Benchmark for C14 CaMg2

Lattice constant a
- experiment: 6.22 Å (MgZn2 type (C14))
- experiment: 6.232 Å (MgZn2 type (C14))
- calculated, revPBE+D3: 6.112 Å
- calculated, LDA: 6.091 Å
- calculated, LAK: 6.23 Å
- calculated, PBE0: 6.209 Å
- calculated, PBEsol: 6.196 Å
- calculated, BEEF-vdW: 6.274 Å
- calculated, r2SCAN+rVV10: 6.218 Å
- calculated, r2SCAN: 6.247 Å
- calculated, r2SCAN-L: 6.174 Å
- calculated, PBE: 6.241 Å
- calculated, revTPSS: 6.228 Å
- calculated, HSE06: 6.21 Å
- calculated, r2SCAN0: 6.21 Å
- calculated, HSE06+D3: 6.074 Å

Volume
- experiment: 28.62 Å³/atom (diffraction)
- experiment: 28.74 Å³/atom (293 K, diffraction)
- calculated, optB88-vdW: 27.72 Å³/atom
- calculated, r2SCAN: 28.26 Å³/atom
- calculated, PET-OMATPES (a learned potential that was trained on r2SCAN), at its own relaxed structure and not DFT's: 28.21 Å³/atom
- calculated, PBE0: 28.53 Å³/atom
- calculated, rVV10: 27.62 Å³/atom
- calculated, PBE: 28.29 Å³/atom
- calculated, MACE-MPA-0 (a learned potential that was trained on PBE), at its own relaxed structure and not DFT's: 28.38 Å³/atom
- calculated, HSE06+D3: 26.76 Å³/atom
- calculated, PBEsol: 27.61 Å³/atom
- calculated, r2SCAN+D3: 27.61 Å³/atom
- calculated, PET-MAD (a learned potential that was trained on r2SCAN), at its own relaxed structure and not DFT's: 28.72 Å³/atom
- calculated, MS2: 28.07 Å³/atom
- calculated, LDA: 26.35 Å³/atom
- calculated, HSE06: 28.51 Å³/atom

Bulk modulus
- experiment: 31.4 GPa (Voigt average from measured stiffnesses)
- experiment: 28.9 GPa
- experiment: 31.5 GPa (single crystal, Hill average of measured single-crystal elastic constants)
- calculated, revPBE: 28.98 GPa
- calculated, PET-OMat-S (machine-learned potential): 29.45 GPa
- calculated, PBEsol: 31.26 GPa
- calculated, r2SCAN: 32 GPa
- calculated, PBE: 30 GPa

Shear modulus
- experiment: 21.3 GPa (Voigt average from measured stiffnesses)
- calculated, PBE: 20 GPa
- calculated, PET-OMat-S (machine-learned potential): 13.69 GPa
- calculated, r2SCAN: 22.6 GPa